DFT results

1. NaLaZr2O6 in Cmmm: MACE-MPA-0 (machine-learned potential) volume per atom 13.9 Å³/atom
2. MoWSi₄ in P2, #3: PET-OMat-S+D3(BJ) (machine-learned potential) (remark: without LO-TO splitting) maximum zone-center phonon frequency (no LO-TO splitting) 447 cm⁻¹
3. moschelite (mercurous iodide), +1.5% strain along [100], no Poisson relaxation: r2SCAN+D3(BJ) (remark: doubtful) directionally averaged hole effective mass (harmonic mean) 0.620 mₑ
4. rock-salt silver chloride, (111) plane strained biaxially by -3%: GGA-PBEsol wavenumber of the lowest-lying optical phonon at the Brillouin zone centre (negative if imaginary) 115.4 cm⁻¹, direction-averaged optical dielectric constant 5.604, static refractive index n(0) averaged over directions 2.367, optical anisotropy Δn (n_e − n_o) 0.069; vs experiment: unstrained AgCl (Fm-3m): electronic permittivity 4.04 (square of refractive index), refractive index 2.07 (printed as n_e)
5. θ-dinickel silicide, P = 6 GPa: GGA-PBEsol volume per atom 10.4 Å³/atom; vs experiment: Ni2Si (P63/mmc) at ambient pressure: volume 10.51 Å³/atom (diffraction)
6. K₃TeF in Pm-3m, #221, (001) plane strained biaxially by +1.2%: PBE+D3(BJ) volume per atom 29.2 Å³/atom
7. Ag2TaNbO6 in R3: r²SCAN (remark: doubtful) m_e* 1.43 mₑ
8. GeSnO₄ in P-4m2, #115, constrained to the HfSnO₄ lattice: PET-OMAD-S (machine-learned potential) (remark: without LO-TO splitting) maximum zone-center phonon frequency (no LO-TO splitting) 684 cm⁻¹
9. PtTi₃ in Pm-3n, #223: GGA-PBEsol density of states N(E) averaged over approximately E_F ± 0.2 eV 1.218 states/eV per atom
10. AlAuPI in R3m, #160: GGA-PBE density of states N(E) averaged over approximately E_F ± 0.2 eV 0.323 states/eV per atom, Fermi velocity averaged over the Fermi surface 4.951 10⁵ m/s
11. B2 AuLu in Pm-3m, #221, (111) plane strained biaxially by -1%: revPBE+D3(BJ)+SOC density of states N(E) averaged over approximately E_F ± 0.2 eV 0.492 states/eV per atom, Fermi velocity averaged over the Fermi surface 6.795 10⁵ m/s
12. wurtzite HgTe in P63mc, -0.75% biaxial strain in the (11-20) plane: LDA volume per atom 33.4 Å³/atom; vs experiment: unstrained HgTe (F-43m): volume 33.85 Å³/atom (diffraction)
13. Mg₅S₄Te in I-4m2, #119: PET-MAD-S 1.6 (machine-learned potential) bulk modulus K 53 GPa
14. WTiC in P3m1, #156, (10-10) plane strained biaxially by +2%: GGA-PBE theoretical band-gap energy 0.00 eV
15. cubic strontium zirconate in Pm-3m, #221: GGA-PBEsol volume per atom 14.1 Å³/atom; vs experiment: SrZrO3 (Pnma): volume 13.79 Å³/atom (diffraction)
16. InGa2P3 in I-4m2: GW (G0W0@PBE) theoretical band-gap energy 1.91 eV
17. ZrHf₃Se₈ in P-4m2, #115: WC (remark: doubtful: it includes the strain energy of another functional's geometry) formation enthalpy -1.07 eV/atom
18. TaMo3S8 in Imm2, +1% uniaxial strain along [010]: GFN1-xTB (tight binding) density of states N(E) averaged over approximately E_F ± 0.4 eV 0.320 states/eV per atom
19. Ga2AlAsSb2 in Imm2, -3% biaxial strain in the (001) plane, other dimensions held: PBE0@PBE theoretical minimum direct band gap 1.725 eV
20. Au4NBr in P-43m: GGA-PBEsol (remark: doubtful) direction-averaged optical dielectric constant 9.200, static refractive index n(0) averaged over directions 3.033
21. Ga4N3As in Pmm2, +0.75% shear strain between [010] and [100]: GFN1-xTB (tight binding) ΔE vs. the undeformed cell 0.080 meV atom⁻¹, shearing stress 0.229 GPa
22. Fe2PtNi in Pmmm, +4.5% biaxial strain in the (010) plane, other dimensions held: GGA-PBEsol magnetic moment per atom 1.70 μB per atom
23. rhombohedral perovskite potassium niobate: PET-OMat-S+D3(BJ) (machine-learned potential) volume per atom 13.3 Å³/atom; vs experiment: KNbO3 (P4mm): volume 12.98 Å³/atom (diffraction)
24. cubic perovskite neodymium aluminate: MACE-MPA-0 (machine-learned potential) formation enthalpy -3.39 eV/atom; vs experiment: NdAlO3 (perovskite, R-3c): formation enthalpy -1794.1 kJ/mol (298 K)